Calculated properties

Within DFT-LDA, Ga4Al3N4As3 (Cm) is found to have a mean density of states in a window of roughly ±0.4 eV centred on E_F of 0.069 states/eV per atom.
Ti3Ta2Si (No. 194) (constrained to the Ta2V3Si lattice) was studied in DFT-LDA, where its mean density of states in a window of roughly ±0.4 eV centred on E_F equals 1.084 states/eV per atom.
Within rev-vdW-DF2, NiOs3Sb3As5 (No. 6) (-3% biaxial strain in (001), no Poisson relaxation) is found to have a mean density of states in a window of roughly ±0.4 eV centred on E_F of 0.254 states/eV per atom.
Within DFT (PBE), Ni5Se8 (No. 12) is found to have a mean density of states in a window of roughly ±0.4 eV centred on E_F of 0.603 states/eV per atom.
Zr5HfN6 (No. 10) (under biaxial strain of +2.4% in the (001) plane) was studied in DFT (PBE), where its mean density of states in a window of roughly ±0.4 eV centred on E_F equals 0.325 states/eV per atom.
HfMo2N3 (P-6m2) (-1.5% biaxial strain in the (10-10) plane) was studied in DFT (PBE), where its mean density of states in a window of roughly ±0.4 eV centred on E_F equals 0.408 states/eV per atom, its strain energy E_s equals 10.54 meV per atom and its average in-plane stress (tensile positive) equals -10.55 GPa.
C14 Laves phase TiFe2 (P63/mmc) (+2.4% uniaxial strain along [0001]) was studied in r2SCAN meta-GGA (remark: doubtful), where its mean density of states in a window of roughly ±0.4 eV centred on E_F equals 0.649 states/eV per atom, its degree of spin polarisation around E_F equals -13.36 % and its maximum spin magnetic moment on a single atom equals 2.442 μB. In experiments on TiFe2 (P63/mmc), the ordered moment is 1.4 μB (for Fe, the largest, on the 6h site, at 4 K).
rutile VO2 (No. 136) (initially in the rutile phase) was studied in DFT (PBE), where its mean density of states in a window of roughly ±0.4 eV centred on E_F equals 0.544 states/eV per atom, its degree of spin polarisation around E_F equals 85.15 %, its maximum spin magnetic moment on a single atom equals 0.839 μB and its E − E(I4/mmm) equals 13.11 meV per atom.